{"formula": "sphalerite-type cadmium telluride", "xc": "LAK", "theoretical band gap [eV]": 1.12, "expt.": "band gap = 1.45 eV (bulk)"}
{"formula": "hexagonal palladium silicide", "case": "at p = 5 GPa", "xc": "r2SCAN", "volume [Å³ per atom]": 13.8, "expt.": "Pd2Si (P-62m) at ambient pressure: volume = 13.94 Å³/atom (diffraction)"}
{"formula": "lithium ditungstate (Li2W2O7)", "sg": "P-1, triclinic", "case": "+1% biaxial strain parallel to (001)", "xc": "PET-OMat-S (machine-learned potential)", "volume [Å³ per atom]": 13.2, "expt.": "unstrained Li2W2O7 (P-1): volume = 12.26 Å³/atom (diffraction)"}
{"formula": "MgCd2SeTe2", "sg": "P3m1, trigonal", "case": "+1% biaxial strain parallel to (0001)", "xc": "SevenNet-l3i5+D3(BJ) (machine-learned potential)", "energy relative to the unstrained cell [meV/atom]": 1.353, "mean in-plane stress, positive in tension [GPa]": 0.672}